formula, symmetry, case, functional, volume per atom [Å3/atom], lab value
Mg7Be2(CN2)9, P-3, no spin, r²SCAN+rVV10, 10.7, -
BaSrYNbO6, P42/n, -, r²SCAN, 14.6, -
VAsO5, "P1, #1", -, r²SCAN, 16.1, "VAsO5 (P21/c): volume = 11.92 Å³/atom (298 K, diffraction)"
CuIn2Ge2N5, "Cc, #9", -, r²SCAN, 12.7, -
BaFeTaO5, P-1, -, r²SCAN+U, 13.7, -
C15b Laves phase MgCu4Sn, -, -, r²SCAN, 14.2, -
Mg3W7N12, "P-31m, #162", -, PBEsol, 10.1, -
Sn3Si, "Im-3m, #229", -, r²SCAN, 25.5, -
Ba2Al2Te5, "Pc, #7", -, r²SCAN, 37.2, -
SrNbVO6, "Pna2_1, #33", -, r²SCAN, 12.6, -
Rh2GeS5, C2, -, r²SCAN+rVV10, 19.3, -
Cu5Si2, Pmmn, -, r²SCAN, 12.0, -
Fe2O3, "R-3, #148", -, r²SCAN+U, 10.7, Fe2O3 (R-3c): volume = 10.06 Å³/atom (diffraction)
RbBC8, "P-6, #174", -, r²SCAN+rVV10, 13.8, -
CuHfF2, "P2, #3", -, r²SCAN, 12.8, -
TiRu2P3, "P2_1/c, #14", -, r²SCAN+rVV10, 13.9, -
MgScGaO4, "P2/c, #13", -, r²SCAN+U, 11.1, -
Ba2Ag2WTe5, P-1, -, r²SCAN, 31.9, -
SrB2O3F2, "P31m, #157", without spin polarization, r²SCAN+rVV10, 9.7, -
Cu2Be2GeO5, "Cmc2_1, #36", -, r²SCAN, 9.6, -
I-Cu2WS4, -, -, r²SCAN+rVV10, 21.0, -
Na5SiP3, P21/c, -, HSE06, 20.9, -
Al3VO7, "R3, #146", -, r²SCAN, 9.5, -
Ti4CoIr, P4/mmm, -, r²SCAN, 14.9, -